Computed values

PBEsol run on trigonal Mg₂BeCd₃Te₆ (P3m1), -1.5% isotropic strain within the (0001) plane finished: V/N = 31.4 Å^3/atom
HSE06 run on triclinic NaAgTa₂N₄ (P1) finished: crystallographic density Dx = 7.472 g/cm3, nearest-neighbor distance averaged over all atoms = 2.053 Å, lattice constant a = 5.822 Å, b-axis length = 5.827 Å, lattice parameter c = 11.61 Å
LDA run on L10 CoPt (P4/mmm) finished: mean density of states in a window of roughly ±0.2 eV centred on EF = 1.131 states/eV per atom, Fermi-surface average of vF = 3.914 10⁵ m/s, spin polarisation in the vicinity of the Fermi level = -51.08 %, maximum site-projected spin moment = 1.705 Bohr magnetons, orbital magnetic moment of the most magnetic element = 0.090 Bohr magnetons [measured: ordered moment = 1.7 μB (for Co, on a powder)]
r2SCAN-L run on trigonal Ga₄Al₄Se₇S (P3m1), at p = 3 GPa finished: calculated minimum direct band gap = 1.484 eV
PBEsol run on tetragonal FeIr₂Zn (P4/mmm), +1% isotropic strain within the (001) plane finished: calculated band gap = 0.00 eV
r2SCAN run on monoclinic Ag₂HgSnSTe₃ (Cm), -1.6% isotropic strain within the (010) plane finished: lattice constant a = 8.680 Å, b-axis length = 9.135 Å, lattice parameter c = 7.554 Å, crystallographic density Dx = 6.401 g/cm3, nearest-neighbor distance averaged over all atoms = 2.614 Å, distance from sulfur to the closest atom in its first coordination shell = 2.437 Å
HSE06+D3 run on triclinic C₉H₈ClNO₃ (P1̄), at p = 3 GPa (remark: doubtful) finished: orientationally averaged effective hole mass (harmonic average) = 4.245 m₀
r2SCAN run on rhombohedral Zr₄NbCN₄ (R3m) finished: V/N = 12.0 Å^3/atom
r2SCAN+SOC run on tetragonal TiPt₂Al₅ (I4/mmm), [100] axis strained uniaxially by -1.2% finished: mean density of states in a window of roughly ±0.2 eV centred on EF = 0.282 states/eV per atom
r2SCAN run on orthorhombic SnGe₃S₄ (Pmmm), at p = 1.5 GPa finished: maximum first-shell bond length around tin = 2.808 Å, ΔV/V0 = -2.164 %
r2SCAN+D3(BJ) run on monoclinic AsNO₂F₆ (C2/m), at p = 1 GPa finished: calculated minimum direct band gap = 4.276 eV
rMS-RPBEl run on cubic YBi (Pm3̄m) finished: heat of formation = -0.71 eV atom⁻¹ [measured: YBi (NaCl type, Fm-3m): formation enthalpy = -44 kcal/mol]
r2SCAN+D3(BJ) run on 2H-NbS₂, [112̄0] axis strained uniaxially by +2% finished: lattice parameter c = 11.90 Å, crystallographic density Dx = 4.504 g/cm3, nearest-neighbor distance averaged over all atoms = 2.466 Å, distance from sulfur to the closest atom in its first coordination shell = 2.466 Å, maximum first-shell bond length around sulfur = 2.480 Å, average Poisson strain = -0.479 % [measured: unstrained NbS2 (P63/mmc): a = 3.33, c = 11.95 Å (X-ray diffraction); unstrained NbS2 (hexagonal, P63/mmc): density = 4.41 g/cm³]
rSCAN run on hexagonal KSnSb (P6₃mc) finished: average electron effective mass = 0.10 m₀
HSE06 run on orthorhombic TaNbPd₄ (Cmmm), +2% isotropic strain within the (001) plane finished: calculated band gap = 0.00 eV
PBEsol run on hexagonal TaC (P6̄2m), biaxially strained by -3% in the (101̄0) plane, cell otherwise fixed finished: mean density of states in a window of roughly ±0.2 eV centred on EF = 0.624 states/eV per atom, strain energy per atom = 47.56 meV per atom, mean biaxial stress (tension positive) = -22.57 GPa
PBEsol run on monoclinic TiSi₄C₄Sn (Cm) finished: mean density of states in a window of roughly ±0.2 eV centred on EF = 0.318 states/eV per atom
r2SCAN run on FeCoB2 (Amm2) (remark: doubtful) finished: mean density of states in a window of roughly ±0.4 eV centred on EF = 0.447 states/eV per atom, spin polarisation in the vicinity of the Fermi level = 6.69 %, maximum site-projected spin moment = 1.266 Bohr magnetons
r2SCAN run on orthorhombic Fr₃KBrCl₃ (Amm2) finished: V/N = 43.4 Å^3/atom
r2SCAN run on tetragonal Mo₂FeGaN (P4/mmm) finished: elastic stiffness coefficient c13 = 135.7 GPa, elastic stiffness coefficient c33 = 358.3 GPa, elastic stiffness coefficient c44 = 104.5 GPa, maximum site-projected spin moment = 2.016 Bohr magnetons, ν_VRH = 0.287, polycrystalline P-wave velocity = 6.641 km s⁻¹
MACE-MPA-0 (machine-learned potential) run on rhombohedral Ca₂ScBiO₆ (R3̄) finished: elastic stiffness coefficient c44 = 69.34 GPa, ν_VRH = 0.283, polycrystalline P-wave velocity = 6.423 km s⁻¹, isotropic aggregate VS = 3.534 km s⁻¹, Debye temperature from elastic constants = 489.7 K
PBEsol run on ZnRhSi2 (P4/nmm), +4.5% uniaxial strain along [010] finished: mean density of states in a window of roughly ±0.2 eV centred on EF = 0.303 states/eV per atom, applied uniaxial stress (σ > 0 for tension) = 3.018 GPa
PET-MAD-S 1.6 (machine-learned potential) run on tetragonal VZnBi (I4/mmm) finished: heat of formation = 0.06 eV atom⁻¹
r2SCAN run on Ca3Ga2O6 (R-3c) finished: V/N = 13.7 Å^3/atom
r2SCAN run on Ag2CO3 (P21/m), +1.5% uniaxial strain along [100] finished: lattice constant a = 3.220 Å, b-axis length = 9.656 Å, lattice parameter c = 4.875 Å, crystallographic density Dx = 6.053 g/cm3, nearest-neighbor distance averaged over all atoms = 1.599 Å, distance from carbon to the closest atom in its first coordination shell = 1.288 Å [measured: Ag2CO3 (P21/m): a = 4.852, b = 9.553, c = 3.255 Å (diffraction structure refinement, on the paper's own axes); unstrained Ag2CO3 (P21/m): density = 6077 kg/m³ (298 K)]
HLE16 run on Mg3Al2SiO8 (Cm), +0.5% biaxial strain in the (010) plane finished: orientationally averaged effective hole mass (harmonic average) = 3.618 m₀
r2SCAN run on rhombohedral TaNb₅P₆ (R3) finished: crystallographic density Dx = 5.804 g/cm3, nearest-neighbor distance averaged over all atoms = 2.408 Å, lattice constant a = 6.038 Å, lattice parameter c = 22.60 Å, ⟨d⟩ from the P site to its 4 NNs = 2.424 Å
SevenNet-l3i5+D3(BJ) (machine-learned potential) run on trigonal HfSn₄Se₁₀ (P3̄m1), -0.75% isotropic strain within the (0001) plane finished: strain energy per atom = 0.971 meV per atom, mean biaxial stress (tension positive) = -0.818 GPa
SevenNet-l3i5 (machine-learned potential) run on tetragonal Y₂Pd₅Si₂ (P4/mmm) finished: lowest optical phonon frequency at Γ (imaginary shown as negative) = 71.77 cm^-1
r2SCAN+rVV10 run on trigonal MoTiSnS₆ (P3m1) finished: mean density of states in a window of roughly ±0.2 eV centred on EF = 0.205 states/eV per atom
PET-OMAD-S+D3(BJ) (machine-learned potential) run on triclinic C₆H₆N₄O₂ (P1̄) finished: V/N = 8.8 Å^3/atom [measured: volume = 9.31 Å³/atom (153 K, diffraction)]
PBEsol run on orthorhombic Al₄B₃Sb₇ (Imm2) finished: calculated minimum direct band gap = 0.180 eV